| compound | space group | case | functional | remark | result | measured |
|---|---|---|---|---|---|---|
| AlGa5P6 | C222 | - | GLLB-SC | - | harmonic mean of the directional hole effective masses 0.264 m0 | - |
| InGa2AlO6 | R3 | +2% biaxial strain in the (0001) plane | DFT (PBE) | - | electron band mass 0.22 m0 | - |
| ordered ZnS0.25Se0.25Te0.5 | P-42m | - | PBEsol+D3 | - | theoretical lowest direct band-gap energy E_dir 0.989 eV | - |
| ZrOs2 | P63/mmc | -1.2% biaxial strain in the (0001) plane | DFT (PBEsol) | - | volume per atom 16.3 A^3/atom | unstrained ZrOs2 (P63/mmc): volume 16.57 Å³/atom (diffraction) |
| As3Mg2Sn2 | R3m | -1% biaxial strain in the (10-10) plane | DFT (PBE) | - | density of states within about 0.2 eV of the Fermi energy 0.314 states/eV per atom; E_strained − E_unstrained 1.095 meV per atom; mean biaxial stress (tension positive) -0.770 GPa | - |
| AgAuBiK4Sb | Cm | - | SevenNet-0 (machine-learned potential) | - | Voigt–Reuss–Hill shear modulus 6.15 GPa; VRH-averaged elastic modulus E 16.05 GPa | - |
| GeI3Tl | R3m | +1.6% uniaxial strain along [0001], other dimensions held | HSE06@PBE | - | theoretical lowest direct band-gap energy E_dir 1.412 eV | - |
| Mo3P | I-42m | -2.25% uniaxial strain along [001] | DFT (PBE) | doubtful: it includes the strain energy of another functional's geometry | E_strained − E_unstrained 15.05 meV per atom | - |